## B2 AuMg, under 4 GPa
PBE results
computed band gap Eg: 0.0 eV

## Sn4Ge2SeTe5 (P3m1), -1.5% biaxial strain in the (0001) plane
PBEsol results
computed band gap Eg: 0.0 eV

## SnSe2, sheet, +0.5% biaxial strain in its plane
HSE06@PBE results
computed band gap Eg: 1.4 eV

## Al2YScO6 (P-3m1)
PBEsol results
computed band gap Eg: 3.9 eV

## orthorhombic platinum silicide, +1.5% [100] uniaxial strain
PBEsol results
computed band gap Eg: 0.0 eV
experimental value: unstrained PtSi (B31, Pnma): band gap = 0 eV (a metal, no gap)

## In3GaTeSe3 (P3m1), +2.4% biaxial strain in the (0001) plane
HSE06@PBE results
remark: doubtful: the gap is so narrow that the bands may be crossed or inverted
computed band gap Eg: 0.1 eV

## h-scandium mononitride
rev-vdW-DF2 results
computed band gap Eg: 0.4 eV
experimental value: ScN (rock salt, Fm-3m): band gap = 1.2 eV (ARPES)

## WNbO4 (Cmmm), +0.75% [100] uniaxial strain
PBEsol results
computed band gap Eg: 0.0 eV

## YAgF2I2 (R3m)
PBE0 results
computed band gap Eg: 2.5 eV

## zinc tungstate (F-43m)
PBE0@PBE results
computed band gap Eg: 7.5 eV

## ordered In0.75Ga0.25As (R3m), +2.4% [0001] uniaxial strain
PBE results
computed band gap Eg: 0.0 eV
experimental value: unstrained In0.75Ga0.25As (alloy, F-43m): band gap = 0.57 eV (12 K, band-to-band photoluminescence peak)

## HfNbTi2O8 (Pm), +3.6% shear strain between [100] and [010]
revTPSS results
computed band gap Eg: 0.0 eV